First-principles data

When Pd2YZn [Pmma, orthorhombic] is calculated with rMS-RPBEl, the theoretical band gap is 0.00 eV.
When La2MgN3 [Immm, orthorhombic] is calculated with HSE, the theoretical band gap is 0.00 eV.
We ran HISS on Cr5Sc [C2/m, monoclinic] and found that its theoretical band gap is 0.00 eV.
When Co6W7 [R-3m, rhombohedral] (+2.4% biaxial strain in (10-10), no Poisson relaxation) is calculated with GGA-PBEsol, the theoretical band gap is 0.00 eV.
We ran TM on CrPbRh2 [I4/mmm, tetragonal] ((001) biaxial strain, ε = -1%) and found that its theoretical band gap is 0.00 eV.
When BiCsSSe [R3m, rhombohedral] ((0001) biaxial strain, ε = +1.6%) is calculated with HSE, the theoretical band gap is 1.58 eV.
We ran r²SCAN+SOC on Co2Si3TiZr2 [Cmc21, orthorhombic] ((001) biaxial strain, ε = +2%) and found that its theoretical band gap is 0.00 eV.
When PbTe2Zn [R3m, rhombohedral] ((0001) biaxial strain, ε = +2%) is calculated with GW (G0W0 from r²SCAN), the theoretical band gap is 1.20 eV.
When O3SrTi [Amm2, orthorhombic] is calculated with DD-r²SCANH, the theoretical band gap is 3.70 eV. Experimentally, O3SrTi (Pm-3m) has a band gap of 3.22 eV (ellipsometry).
We ran GGA-PBEsol on HgK4P2 [R-3m, rhombohedral] ((11-20) biaxial strain, ε = -0.5%) and found that its theoretical band gap is 1.00 eV.
When ordered Pt2CuSe1.5S1.5 [P3m1, trigonal] is calculated with HSE03 (remark: doubtful), the theoretical band gap is 0.49 eV.
We ran r²SCAN on CGaTi2 MAX phase and found that its theoretical band gap is 0.00 eV.
When MgHgZn2Te4 [R3m] is calculated with PBE0, the theoretical band gap is 1.95 eV.
When Co5Cu [P-6m2, hexagonal] is calculated with HISS, the theoretical band gap is 0.00 eV.
We ran HSE on P14SnZn [Pnma, orthorhombic] (uniaxial strain ∥ [010]: +3%) and found that its theoretical band gap is 1.72 eV. In the lab, unstrained P14SnZn (Pnma) shows a band gap of 1.6 eV.
We ran TPSSh on Bi2CaO6Ti [R3, rhombohedral] and found that its theoretical band gap is 3.89 eV.
When BiBr6CsSr [P-31c, trigonal] (keeping the CsCaBiBr6 lattice) is calculated with DD-RSH-CAM, the theoretical band gap is 6.01 eV.
We ran r²SCAN+D3(BJ) on Mo2NbS3Se3 [P3m1, trigonal] (uniaxial strain ∥ [1-100]: -0.5%) and found that its theoretical band gap is 0.00 eV.
When ordered Mg0.5Cd0.5Se0.25Te0.75 [Amm2, orthorhombic] is calculated with SOGGA, the theoretical band gap is 1.17 eV.
We ran optB88-vdW on Ba2NbO6Tl [I4/m, tetragonal] and found that its theoretical band gap is 2.15 eV.
When ZnGaAsS [R3m] (+1.6% biaxial strain in the (0001) plane, other dimensions held) is calculated with r²SCAN+D3(BJ)-ATM, the theoretical band gap is 1.44 eV.
When C5PbSi4 [Cm, monoclinic] is calculated with HSE06@PBE, the theoretical band gap is 1.63 eV.
When Sb6ScY5 [C2/m, monoclinic] ((001) biaxial strain, ε = -1.5%) is calculated with GGA-PBEsol, the theoretical band gap is 0.00 eV.
We ran HSE on Zn3Pb5Se4Te4 [Cm] and found that its theoretical band gap is 1.19 eV.
We ran evGW0@r²SCAN on C5H8Te3 [C2/c] (at 6 GPa) and found that its theoretical band gap is 0.98 eV.
When ordered Mg0.5Hg0.5S0.75Se0.25 [Cmm2, orthorhombic] (keeping the Mg2Cd2S3Se lattice) is calculated with B1WC, the theoretical band gap is 1.87 eV.
When Cu4Pd8Sc3Y [Immm, orthorhombic] (uniaxial strain ∥ [001]: +1.5%) is calculated with vdW-DF3-opt2, the theoretical band gap is 0.00 eV.
We ran HSE on F3Y [P63/mmc, hexagonal] (keeping the PuF3 lattice) and found that its theoretical band gap is 9.31 eV.
When CoC4N2H4I2 [Cmmm] is calculated with HSE (remark: doubtful), the theoretical band gap is 1.47 eV.
We ran HSE on Pd7Sn [Fm-3m, cubic] and found that its theoretical band gap is 0.00 eV.
When Al5Cu4Ni [P4/mmm, tetragonal] is calculated with HSE, the theoretical band gap is 0.00 eV.
When SrPbW2S8 [I-4] is calculated with PBE0, the theoretical band gap is 2.55 eV.